DFT results

formula	space group	case	method	remark	result	observed
Li6YLuAs4	C2/m	+3% biaxial strain in the (100) plane	DD-RSH-CAM+SOC	-	calculated E_g 0.6 eV	-
Ti3Pd2Zn	P4mm	-	MACE-MPA-0 (machine-learned potential)	doubtful: it relaxed to a cell whose proportions differ from the given one's by over 8%	cell volume per atom 16 Å3/atom	-
ZnYNS	R-3m, rhombohedral	-	r²SCAN	doubtful: it includes the strain energy of another functional's geometry	E_f -1.1 eV atom⁻¹	-
Au2CaSrP2	P-3m1, trigonal	-	GGA-PBEsol	-	B_0 76 GPa	-
In3NSb2	I-4m2	-	r²SCAN	-	density of electronic states g(E) within roughly 0.2 eV on either side of the Fermi level 0.205 states/eV per atom	-
Ta2W2Mo	C2/m	-	EAM (force field)	-	frequency of the lowest Γ-point optical mode (negative values denote imaginary frequencies) 90.52 cm-1	-
Rh4SbAs3Se4	R3, rhombohedral	-	r2SCAN+SOC	-	harmonic mean of the directional hole effective masses 0.363 m0; mixing energy relative to RhSbSe and RhAsSe in the P213 structure 20.60 meV/atom	-
molybdenum (Mo)	Fd-3m, cubic	-	HSE	-	cell volume per atom 16 Å3/atom	Mo (Im-3m): volume 15.59 Å³/atom (diffraction)